DFT results

crystal  space group  case  measured  theory  result
triclinic CsKCoF4  P1  -  -  PBE+U  unit cell dimension a 5.981 Å; unit cell dimension b 5.983 Å; unit-cell parameter c 14.87 Å
trigonal ZrSnSe4  P3m1  under an applied pressure of 1.5 GPa  -  PBE+D3(BJ)  unit cell dimension a 3.750 Å; unit-cell parameter c 11.88 Å; density ρ 6.031 g/cm^3; mean nearest-neighbour (NN) spacing 2.689 Å; avg. NN distance at the Zr site (6 neighbors) 2.681 Å
rhombohedral Sc2Fe17C3  R-3m  +1.2% uniaxial deformation along [0001]  -  PBEsol  unit cell dimension a 8.274 Å; unit-cell parameter c 12.43 Å; density ρ 7.270 g/cm^3; mean nearest-neighbour (NN) spacing 2.022 Å; minimum first-shell distance around Fe 1.816 Å; longest Fe bond length in the first coordination shell 2.979 Å
rhombohedral BiAlO3  R3c  under an applied pressure of 3 GPa  BiAlO3 (R3c) at ambient pressure: a = 5.375, c = 13.391 Å (powder); BiAlO3 (perovskite, R3c) at ambient pressure: density 8.201 g/cm³ (from unit-cell volume)  PBE  unit cell dimension a 5.388 Å; unit-cell parameter c 13.32 Å; density ρ 8.448 g/cm^3; mean nearest-neighbour (NN) spacing 1.982 Å; avg. NN distance at the Al site (6 neighbors) 1.932 Å
orthorhombic ordered Sn0.5Ge0.5S0.5Se0.5  Pmc2_1  +0.5% uniaxial deformation along [001]  -  rev-vdW-DF2  unit cell dimension a 3.954 Å; unit cell dimension b 4.322 Å; unit-cell parameter c 11.25 Å; density ρ 5.224 g/cm^3; mean nearest-neighbour (NN) spacing 2.532 Å; minimum first-shell distance around Sn 2.696 Å
orthorhombic CaFeGeO4  Pnma  -  -  PBE+U  unit cell dimension a 11.44 Å; unit cell dimension b 6.496 Å; unit-cell parameter c 5.114 Å
orthorhombic LiAgV2F8  Cmcm  -  -  PBE+U  unit cell dimension a 10.28 Å; unit cell dimension b 8.082 Å; unit-cell parameter c 6.611 Å
hexagonal ordered W0.75Mo0.25Se2  P-6m2  under biaxial strain of -1% in the (0001) plane  -  PBE+D3(BJ)  unit cell dimension a 3.247 Å; unit-cell parameter c 25.65 Å; density ρ 9.069 g/cm^3; mean nearest-neighbour (NN) spacing 2.528 Å; minimum first-shell distance around Se 2.522 Å; longest Se bond length in the first coordination shell 2.530 Å
Na6BiSbO8  P2  -1.5% biaxial strain in the (100) plane  -  PBEsol  unit cell dimension a 5.596 Å; unit cell dimension b 6.557 Å; unit-cell parameter c 5.751 Å; density ρ 4.975 g/cm^3; mean nearest-neighbour (NN) spacing 2.134 Å; minimum first-shell distance around O 1.959 Å
tetragonal NdFe4P4  I4/m  -  -  PBE  unit cell dimension a 7.658 Å; unit-cell parameter c 4.290 Å
monoclinic CoPtNi2Si4  Pm  under biaxial strain of +2.4% in the (001) plane  -  r2SCAN  unit cell dimension a 5.304 Å; unit cell dimension b 3.449 Å; unit-cell parameter c 5.667 Å; density ρ 7.749 g/cm^3; mean nearest-neighbour (NN) spacing 2.308 Å; minimum first-shell distance around Co 2.287 Å
monoclinic zinc metasilicate (ZnSiO3)  C2/m  -  ZnSiO3 (amorphous): density 3.86 g/cm³ (glass)  PBE  unit cell dimension a 12.31 Å; unit cell dimension b 2.855 Å; unit-cell parameter c 5.818 Å; density ρ 4.775 g/cm^3; mean nearest-neighbour (NN) spacing 1.776 Å; lattice angle β of the conventional cell 105.8 °
rhombohedral ZrTa4C5  R-3m  under biaxial strain of +3% in the (0001) plane  -  PBEsol  unit cell dimension a 3.262 Å; unit-cell parameter c 38.03 Å; density ρ 12.44 g/cm^3; mean nearest-neighbour (NN) spacing 2.260 Å; minimum first-shell distance around C 2.246 Å; longest C bond length in the first coordination shell 2.328 Å
Ni2Cu2CdGe  P-6m2  -  -  PBE  unit cell dimension a 4.271 Å; unit-cell parameter c 5.148 Å; density ρ 8.771 g/cm^3; mean nearest-neighbour (NN) spacing 2.488 Å
WMoS3Se  P3m1  -  -  PBE+D3(BJ)  unit cell dimension a 3.183 Å; unit-cell parameter c 12.26 Å; density ρ 7.023 g/cm^3; mean nearest-neighbour (NN) spacing 2.426 Å
SnSiO4  P2  -4.5% uniaxial strain along [010]  -  PBEsol  unit cell dimension a 5.815 Å; unit cell dimension b 5.013 Å; unit-cell parameter c 8.449 Å; density ρ 4.309 g/cm^3; mean nearest-neighbour (NN) spacing 1.719 Å; minimum first-shell distance around Si 1.618 Å